| formula | symmetry | system | lab value | method | remark | result |
|---|---|---|---|---|---|---|
| ZnMgSe2 | P3m1, #156 | -2% [0001] uniaxial strain | - | PBEsol on HSE06 bands with spin–orbit coupling | - | mean mobility of electrons over crystal directions at room temperature 420.1 cm² V⁻¹ s⁻¹; electron mobility along the stress direction at room temperature 363.5 cm² V⁻¹ s⁻¹; mean electron mobility transverse to the applied stress at room temperature 448.4 cm² V⁻¹ s⁻¹; isotropically averaged hole mobility (T = 300 K) 33.96 cm² V⁻¹ s⁻¹; hole mobility along the stress direction at room temperature 50.58 cm² V⁻¹ s⁻¹; μ_p (⊥ stress, avg., 300 K) 25.65 cm² V⁻¹ s⁻¹ |
| AlBN2 | Cm, #8 | - | - | PBEsol on HSE06 bands with spin–orbit coupling | - | mean mobility of electrons over crystal directions at room temperature 151.1 cm² V⁻¹ s⁻¹; mean electron mobility in the plane of strain at room temperature 159.2 cm² V⁻¹ s⁻¹; out-of-plane component of the electron mobility μ_n under in-plane strain (300 K) 134.9 cm² V⁻¹ s⁻¹ |
| 4H-SiC | P63mc | +3% biaxial strain in the (10-10) plane | SiC (4H, P63mc): electron mobility 400 cm²/(V s) (1e+18 carriers per cm³, approximate value); unstrained SiC (4-layer polytype, P63mc): hole mobility 120 cm²/(V s) (300 K, handbook's upper value for pure samples) | PBEsol on HSE06 bands with spin–orbit coupling | - | mean mobility of electrons over crystal directions at room temperature 1174 cm² V⁻¹ s⁻¹; mean electron mobility in the plane of strain at room temperature 1456 cm² V⁻¹ s⁻¹; out-of-plane component of the electron mobility μ_n under in-plane strain (300 K) 609.2 cm² V⁻¹ s⁻¹; isotropically averaged hole mobility (T = 300 K) 405.9 cm² V⁻¹ s⁻¹; mean mobility of holes parallel to the strained plane at room temperature 198.8 cm² V⁻¹ s⁻¹; hole mobility μ_h normal to the plane of strain at room temperature 820.3 cm² V⁻¹ s⁻¹ |
| wurtzite aluminum phosphide | P6_3mc, #186 | - | AlP (F-43m): electron mobility 80 cm²/(V s) (295 K, Hall mobility); AlP (phase not stated): electron mobility 80 cm²/(V s) (300 K, Hall mobility, relatively pure samples) | PBEsol on HSE06 bands with spin–orbit coupling | - | mean mobility of electrons over crystal directions at room temperature 323.9 cm² V⁻¹ s⁻¹; basal-plane electron mobility at room temperature 420.7 cm² V⁻¹ s⁻¹; μ_e,∥c (300 K) 130.5 cm² V⁻¹ s⁻¹; mean electron mobility in the plane of strain at room temperature 420.7 cm² V⁻¹ s⁻¹; out-of-plane component of the electron mobility μ_n under in-plane strain (300 K) 130.5 cm² V⁻¹ s⁻¹; isotropically averaged hole mobility (T = 300 K) 105.9 cm² V⁻¹ s⁻¹ |
| Al2GaN3 | P3m1, #156 | -2% [0001] uniaxial strain | - | PBEsol on HSE06 bands with spin–orbit coupling | - | mean mobility of electrons over crystal directions at room temperature 510.6 cm² V⁻¹ s⁻¹; electron mobility along the stress direction at room temperature 473.5 cm² V⁻¹ s⁻¹; mean electron mobility transverse to the applied stress at room temperature 529.2 cm² V⁻¹ s⁻¹; isotropically averaged hole mobility (T = 300 K) 32.85 cm² V⁻¹ s⁻¹; hole mobility along the stress direction at room temperature 4.495 cm² V⁻¹ s⁻¹; μ_p (⊥ stress, avg., 300 K) 47.03 cm² V⁻¹ s⁻¹ |
| MgZnO2 | Pmmn | +0.75% biaxial strain in the (100) plane | - | PBEsol on HSE06 bands with spin–orbit coupling | - | mean mobility of electrons over crystal directions at room temperature 235.0 cm² V⁻¹ s⁻¹; mean electron mobility in the plane of strain at room temperature 248.9 cm² V⁻¹ s⁻¹; out-of-plane component of the electron mobility μ_n under in-plane strain (300 K) 207.2 cm² V⁻¹ s⁻¹ |
| half-Heusler LiZnAs | F-43m | at 4.5 GPa | LiZnAs (F-43m): hole mobility 30 cm²/(V s) (1e+17 carriers per cm³, 295 K, Hall mobility, Hall effect); LiZnAs (F-43m) at ambient pressure: electron mobility 4.8 cm²/(V s) | PBEsol on HSE06 bands with spin–orbit coupling | - | mean mobility of electrons over crystal directions at room temperature 298.1 cm² V⁻¹ s⁻¹; isotropically averaged hole mobility (T = 300 K) 283.4 cm² V⁻¹ s⁻¹ |
| InAuTi | F-43m, #216 | +3% equibiaxial strain in (001) | - | PBEsol on HSE06 bands with spin–orbit coupling | - | mean mobility of electrons over crystal directions at room temperature 222.8 cm² V⁻¹ s⁻¹; mean electron mobility in the plane of strain at room temperature 286.2 cm² V⁻¹ s⁻¹; out-of-plane component of the electron mobility μ_n under in-plane strain (300 K) 95.78 cm² V⁻¹ s⁻¹; isotropically averaged hole mobility (T = 300 K) 59.79 cm² V⁻¹ s⁻¹; mean mobility of holes parallel to the strained plane at room temperature 53.69 cm² V⁻¹ s⁻¹; hole mobility μ_h normal to the plane of strain at room temperature 71.98 cm² V⁻¹ s⁻¹ |
| B3P2Sb | P3m1, #156 | +1.5% equibiaxial strain in (0001) | - | PBEsol on HSE06 bands with spin–orbit coupling | - | mean mobility of electrons over crystal directions at room temperature 547.9 cm² V⁻¹ s⁻¹; mean electron mobility in the plane of strain at room temperature 608.8 cm² V⁻¹ s⁻¹; out-of-plane component of the electron mobility μ_n under in-plane strain (300 K) 426.0 cm² V⁻¹ s⁻¹; isotropically averaged hole mobility (T = 300 K) 1993 cm² V⁻¹ s⁻¹; mean mobility of holes parallel to the strained plane at room temperature 2642 cm² V⁻¹ s⁻¹; hole mobility μ_h normal to the plane of strain at room temperature 693.8 cm² V⁻¹ s⁻¹ |
| ZnSe (zinc selenide) | - | - | electron mobility 540 cm²/(V s) (300 K, drift mobility, purest material), hole mobility 28 cm²/(V s) (300 K, undoped) | PBEsol on HSE06 bands with spin–orbit coupling | - | mean mobility of electrons over crystal directions at room temperature 741.0 cm² V⁻¹ s⁻¹; electron mobility along the stress direction at room temperature 741.0 cm² V⁻¹ s⁻¹; mean electron mobility transverse to the applied stress at room temperature 741.0 cm² V⁻¹ s⁻¹; isotropically averaged hole mobility (T = 300 K) 68.30 cm² V⁻¹ s⁻¹; hole mobility along the stress direction at room temperature 68.30 cm² V⁻¹ s⁻¹; μ_p (⊥ stress, avg., 300 K) 68.30 cm² V⁻¹ s⁻¹ |
| rock salt magnesium selenide | - | -1.2% [001] uniaxial strain | - | PBEsol on HSE06 bands with spin–orbit coupling | - | mean mobility of electrons over crystal directions at room temperature 141.7 cm² V⁻¹ s⁻¹; electron mobility along the stress direction at room temperature 115.8 cm² V⁻¹ s⁻¹; mean electron mobility transverse to the applied stress at room temperature 154.7 cm² V⁻¹ s⁻¹; isotropically averaged hole mobility (T = 300 K) 25.14 cm² V⁻¹ s⁻¹; hole mobility along the stress direction at room temperature 22.28 cm² V⁻¹ s⁻¹; μ_p (⊥ stress, avg., 300 K) 26.56 cm² V⁻¹ s⁻¹ |
| Zn2SeTe | P-4m2, #115 | +1.5% [001] uniaxial strain | - | PBEsol on HSE06 bands with spin–orbit coupling | doubtful | mean mobility of electrons over crystal directions at room temperature 796.8 cm² V⁻¹ s⁻¹; electron mobility along the stress direction at room temperature 840.3 cm² V⁻¹ s⁻¹; mean electron mobility transverse to the applied stress at room temperature 775.0 cm² V⁻¹ s⁻¹; isotropically averaged hole mobility (T = 300 K) 158.1 cm² V⁻¹ s⁻¹; hole mobility along the stress direction at room temperature 102.4 cm² V⁻¹ s⁻¹; μ_p (⊥ stress, avg., 300 K) 185.9 cm² V⁻¹ s⁻¹ |